DFT results

Au3AsSeS2 in Cm by optB88-vdW → lowest optical phonon frequency at Γ (imaginary shown as negative) -63.48 cm-1
Au2ZnSiSe4 in Pmn21, -2% uniaxial strain along [001] by DFT-r2SCAN → volume per atom 24.3 Å^3/atom
magnesium carbodiimide (MgCN2) in R-3m, -2% uniaxial strain along [0001] by DFT-r2SCAN → electron effective mass 0.96 m₀
SbZr5 in Cmmm by optB88-vdW → density of states within about 0.2 eV of the Fermi energy 1.160 states/eV per atom
VRhAuZn in I-4m2 by PET-OMat-S (machine-learned potential) → bulk modulus B 156 GPa
Ir2Mo3Ni in P-6m2 by vdW-DF-cx → density of states within about 0.2 eV of the Fermi energy 0.901 states/eV per atom
C4H12P10S8 in P-1, at 1 GPa by r2SCAN+D3(BJ) → volume per atom 15.3 Å^3/atom
C2HfTa in C2/m by PET-MAD-S 1.6 (machine-learned potential) → lowest optical phonon frequency at Γ (imaginary shown as negative) 87.15 cm-1
CaS2Sn in P4/nmm, started as P21/m by DFT-PBEsol → calculated energy band gap 0.42 eV
HfZrSe2Te2 in Cm by r2SCAN+D3(BJ) → volume per atom 28.1 Å^3/atom
V11Mo in Immm, +0.75% uniaxial strain along [010] by DFT (LDA) → density of states within about 0.4 eV of the Fermi energy 1.538 states/eV per atom
Al2HfTi2Zn2 in C2/m, +2.25% biaxial strain in the (001) plane by DFT-r2SCAN → longest Ti–neighbour distance in the first coordination sphere 2.985 Å, (001) out-of-plane strain -1.409 %
Pd2Ge3Si in Aem2 by DFT-PBEsol → volume per atom 16.7 Å^3/atom
orthorhombic iridium monosilicide, +4.5% uniaxial strain along [010] by DFT-PBEsol → volume per atom 14.2 Å^3/atom [lab value: unstrained IrSi (Pnma): volume 13.99 Å³/atom (diffraction)]
ordered PbHf0.5Ti0.5O3 in Fm-3m by QSGW → calculated lowest direct bandgap 4.138 eV
AlCuPt2 in P2/m, +2% uniaxial strain along [001] by v2-sregTM → calculated energy band gap 0.00 eV
NaO4Se in P-1 by DFT-r2SCAN → strong optical absorption onset E_onset at 10 μm⁻¹ 4.967 eV, 589 nm reflectivity 7.510 %, real part of the complex refractive index at 589 nm 1.755, extinction coefficient at 589 nm 0.000, real part of the complex refractive index at 193 nm 1.836, extinction coefficient at 193 nm 0.611
CdI2-type silicon(IV) sulfide in P-3m1 by rev-vdW-DF2 → volume per atom 18.2 Å^3/atom [lab value: SiS2 (I-42d): volume 21.34 Å³/atom (diffraction)]
Ag2GeHgSe2Te2 in P1 by PET-MAD-S 1.6 (machine-learned potential) → volume per atom 29.9 Å^3/atom
NaSc2NbO6 in R3 by DFT-PBEsol → direction-averaged hole mass mh (harmonic mean) 2.364 m₀, median optical transition energy E_med 7.398 eV
Cr3Ni in Pm-3n by DFT (LDA) → ΔHf 0.03 eV per atom
C7H3F2Bi in P21/m by rVV10 (remark: without LO-TO splitting) → maximum zone-center phonon frequency (no LO-TO splitting) 3169 cm-1
AuCN in P6mm by DFT-r2SCAN → electron effective mass 0.27 m₀
Hg6Te7Zn in R3m by DFT-r2SCAN → ΔHf -0.23 eV per atom